compound  space group  case  method  remark  result  lab value
CrCo2Ge Heusler alloy  -  -4.5% (110) biaxial strain  PET-OMat-S (machine-learned potential)  -  mean atomic volume 11.2 Å³/atom  -
tetragonal Ce2 Fe1 N1 Ni1  P4/mmm  -  MACE-MPA-0 (machine-learned potential)  -  mean atomic volume 17.6 Å³/atom  -
URhGa5  P4/mmm  +1.6% uniaxial strain along [100]  GGA-PBEsol  without LO-TO splitting  ω_max(Γ) 257 cm-1  -
tetragonal Co1 Fe5 Pt4  P4/mmm  -  EAM (force field)  -  lowest ω_opt(Γ) (< 0 if imaginary) 44.10 cm-1  -
monoclinic O7 Pb1 Sn2 Zr1  P21/m  -  r²SCAN  -  formation energy per atom -2.24 eV atom⁻¹  -
BaTiO3  Amm2  +3.6% shear strain between [001] and [010]  HSE  -  electron band mass 0.77 m_e  unstrained BaTiO3 (phase not stated): electron mass 10 m_e (smallest effective mass, slightly oxygen-deficient)
tetragonal Pr1 Rh1 Si1  P4/nmm  constrained to the PrCoSi lattice  HISS  -  mean density of states in a window of roughly ±0.2 eV centred on EF 0.502 states/eV per atom; spin polarization near the Fermi level 70.70 %; highest spin moment of any atom 2.079 μ_B  -
orthorhombic Al2 As3 Ga5 N4  Imm2  -  PET-OMAD-S (machine-learned potential)  doubtful: it includes the strain energy of another functional's geometry  formation energy per atom -0.33 eV atom⁻¹  -
KNa2YCl6  R3  -  r²SCAN  doubtful  electron band mass 5.70 m_e  -
γ-copper(I) iodide  -  -  GFN1-xTB (tight binding)  -  mean atomic volume 29.7 Å³/atom  volume 29.08 Å³/atom (diffraction)
rhombohedral Pb2 S5 Zn3  R3m  at 1.5 GPa  HSE  -  length of lattice vector a 3.885 Å; c lattice constant 55.94 Å; volumetric mass density 5.252 g/cm^3; average nearest-neighbor distance ⟨dNN⟩ 2.427 Å; shortest Zn nearest-neighbour distance 2.320 Å; longest Zn bond length in the first coordination shell 2.456 Å  -
rhombohedral Ag2 Br6 W1  R-3  +1.5% (0001) biaxial strain  r²SCAN  -  reflectance at 589 nm 14.94 %; RI at 589 nm 1.996; k at 589 nm 0.640; RI at 193 nm 2.307; k at 193 nm 0.927  -
trigonal Co1 Pd2 Si4 Ti2  P-3m1  +0.8% uniaxial strain parallel to [11-20]  HISS  -  calculated band gap 0.00 eV  -
Ga7As6Sb  R3m  -  SevenNet-0 (machine-learned potential)  -  lowest ω_opt(Γ) (< 0 if imaginary) 24.58 cm-1  -
rhombohedral Be2 Hg1 Se5 Zn2  R3m  -0.75% uniaxial strain parallel to [11-20]  r²SCAN  -  average lateral strain 0.209 %  -
trigonal Ba1 Cu1 I1 O6  P-31m  -  WC  doubtful: it includes the strain energy of another functional's geometry  formation energy per atom -0.82 eV atom⁻¹  -
tetragonal Cd1 Cu2 Se4 Si1  I-42m  -  GGA-PBEsol  -  reciprocal of the direction-averaged inverse hole effective mass 0.158 m_e; Voigt–Reuss–Hill shear modulus 25.24 GPa; E_VRH 67.57 GPa; elastic modulus C11 93.14 GPa; elastic modulus C12 61.90 GPa  -
trigonal Co2 Pt7  P-31m  -  PET-OMat-S (machine-learned potential)  -  Voigt–Reuss–Hill shear modulus 75.89 GPa; E_VRH 204.1 GPa; elastic modulus C11 340.8 GPa; elastic modulus C12 172.6 GPa; elastic modulus C13 148.9 GPa; elastic modulus C33 345.6 GPa  -
B4NP2As  P3m1  -  SG4  -  mean atomic volume 10.6 Å³/atom  -
monoclinic Pb5 S2 Se2 Te1  C2/m  -0.75% uniaxial strain parallel to [010]  HSE  -  calculated band gap 0.82 eV  -
Ni2CoAl3  P3m1  -  GGA-PBEsol  -  elastic modulus C13 76.59 GPa; elastic modulus C33 319.5 GPa; elastic modulus C44 68.77 GPa; highest spin moment of any atom 1.285 μ_B; Voigt-Reuss-Hill Poisson ratio ν_VRH 0.298; polycrystalline longitudinal sound velocity 6.408 km/s  -
Fe5Co2  C2/m  -  DFT-LDA  doubtful: it includes the strain energy of another functional's geometry  formation energy per atom 0.04 eV atom⁻¹  -
monoclinic Hf1 S8 Se2 Sn4  C2/m  +1.5% (001) biaxial strain  r²SCAN+D3(BJ)  -  calculated band gap 0.98 eV  -
tetragonal Ca1 Mn1 P2 Rh1  I-4m2  -  GGA-PBEsol  -  mean atomic volume 15.0 Å³/atom  -